rhombohedral barium calcium titanium oxide (Ba3Ca2Ti2O9) (R-3m, #166) / hybrid DFT (HSE06) / computed lowest direct bandgap 4.13 eV
cubic potassium magnesium iron hydride (K2MgFeH6) (Fm-3m, #225) / DFT (r2SCAN) / computed lowest direct bandgap 1.02 eV
monoclinic Na4P2S6 (C2/m, #12) / r2SCANh / computed lowest direct bandgap 4.03 eV / theoretical density 2.11 g cm⁻³
Ra2AcSbO6 (I4/m) / DFT-PBEsol / computed lowest direct bandgap 3.55 eV
orthorhombic lead tin selenide (PbSnSe2) (Pmn2_1, #31) / r2SCANh / computed lowest direct bandgap 1.69 eV / theoretical density 6.90 g cm⁻³
rhombohedral CuSc2S3Cl (R-3m, #166) / hybrid DFT (HSE06) / computed lowest direct bandgap 1.56 eV
cubic rubidium lithium cobalt fluoride (Rb2LiCoF6) (Fm-3m, #225) / hybrid DFT (HSE06) / computed lowest direct bandgap 4.14 eV
Mn3Fe2O2F8 (P-421m) / DFT (r2SCAN) / computed lowest direct bandgap 0.58 eV
RbBO2 (Cmc21) / hybrid DFT (HSE06) / computed lowest direct bandgap 5.78 eV
orthorhombic Al(SO4)F (Pnma, #62) / hybrid DFT (HSE06) / computed lowest direct bandgap 8.46 eV / theoretical density 3.11 g cm⁻³ / energy above the convex hull of competing phases 8 meV per atom
rhombohedral barium yttrium oxide (Ba3Y4O9) (R32, #155) / DFT (r2SCAN) / computed lowest direct bandgap 3.88 eV [lab value: Ba3Y4O9 (R3): band gap = 5.59 eV (powder, diffuse reflectance)]
monoclinic N2S3O2 (C2/c, #15) / hybrid DFT (HSE06) / computed lowest direct bandgap 2.38 eV
MnGeO4 (I41md) / r2SCAN+U+rVV10 / computed lowest direct bandgap 1.58 eV
γ-Sr2GeSe4 / HSEsol / computed lowest direct bandgap 2.70 eV / theoretical density 4.72 g cm⁻³ / energy above the convex hull of competing phases -18 meV per atom [lab value: band gap = 2.0 eV (optical), density = 4.66 g/cm³ (orthorhombic, calculated from lattice parameters)]
monoclinic lithium zinc oxide (Li2ZnO2) (P2_1/c, #14) / DFT (r2SCAN) / computed lowest direct bandgap 3.25 eV
B2 CsCl / r2SCAN+rVV10 / computed lowest direct bandgap 5.81 eV [lab value: band gap = 8.0 eV]
GaZrF5 (P4mm) / hybrid DFT (HSE06) / computed lowest direct bandgap 5.51 eV / theoretical density 2.98 g cm⁻³ / energy above the convex hull of competing phases 93 meV per atom
orthorhombic SiP2H2 (Fdd2, #43) / hybrid DFT (HSE06) / computed lowest direct bandgap 2.36 eV
chalcopyrite CuBSe2 / hybrid DFT (HSE06) / computed lowest direct bandgap 2.40 eV
orthorhombic strontium chromium oxide (SrCrO2) (Amm2, #38) / r2SCAN+U / computed lowest direct bandgap 1.55 eV
orthorhombic potassium copper iron selenide (KCuFeSe2) (Cccm, #66) / DFT (r2SCAN) / computed lowest direct bandgap 0.79 eV
monoclinic calcium nitride (CaN) (C2/m, #12) / hybrid DFT (HSE06) / computed lowest direct bandgap 1.30 eV / theoretical density 2.53 g cm⁻³
orthorhombic potassium iron titanium oxide (KFeTi2O6) (Immm, #71) / DFT (r2SCAN) / computed lowest direct bandgap 2.18 eV
monoclinic rubidium tin bromide (Rb2SnBr6) (C2/m, #12) / vdW-DF3-opt2 / computed lowest direct bandgap 1.21 eV